First-principles data

La4As3Te in R-3m, no spin by r2SCAN -> density 6.11 g/cm³, cohesive energy 5.21 eV/atom, states at Fermi level 0.28 per eV per atom
Co<sub>3</sub>Fe<sub>11</sub>Ir<sub>2</sub> in Pm-3m, cubic by r2SCAN -> volume that the moments add 12.02 %, magnetic deformation 2.27 %
Se<sub>2</sub>TlY in R-3m, rhombohedral by r2SCAN -> density 6.43 g/cm³, cohesive energy 4.43 eV/atom; vs experiment: Se2TlY (monoclinic): density = 6.34 g/cm³ (X-ray)
Be<sub>2</sub>Pd<sub>2</sub>S<sub>5</sub>Zn in I-4m2, tetragonal by r2SCAN -> formation energy -0.84 eV per atom
Ni<sub>2</sub>P<sub>4</sub>Sr in Fddd, orthorhombic by PBE -> calculated band gap 0.00 eV
LaPdGe in P63/mmc by PBE -> magnetic moment 0.00 μB per atom
AgBiSeBr2 in Cmc21 by HSE06+D3 -> calculated band gap 1.41 eV
layered perovskite KLaO<sub>4</sub>Ti by r2SCAN -> shear modulus 49 GPa, Young's modulus 127 GPa
RbAg4Sb2 in R-3m by r2SCAN -> density 6.87 g/cm³, energy above competing phases 3 meV/atom, cohesive energy 2.65 eV/atom, states at Fermi level 0.26 per eV per atom
EuKMn<sub>2</sub>O<sub>6</sub> in P4/mmm, tetragonal by r2SCAN (remark: the magnetic order is undecided) -> magnetic moment 0.60 μB per atom
orthorhombic CoMnSi by r2SCAN -> largest atomic moment 3.36 μB, magnetisation 1.28 T, size of the spin polarisation at Fermi level 1 %, lead of parallel spins over the best other order 78 meV per magnetic atom; vs experiment: ordered moment = 2.2 μB (for Mn, roughly, in the non-collinear state)
NiSc<sub>2</sub>Si<sub>2</sub> in P4/mbm, tetragonal by r2SCAN -> formation energy -0.82 eV per atom
CFO<sub>3</sub>Tl<sub>3</sub> in P6<sub>3</sub>/m, hexagonal by r2SCAN -> magnetic moment 0.00 μB per atom
CsNiO2 in I-42d by r2SCAN -> formation energy -1.23 eV per atom
BaNbO<sub>6</sub>Ta in P312, trigonal by PBE -> density 5.86 g/cm³, energy above competing phases -3 meV/atom, cohesive energy 6.91 eV/atom
F<sub>6</sub>MnPt in R-3, rhombohedral by HSE06 -> calculated band gap 3.06 eV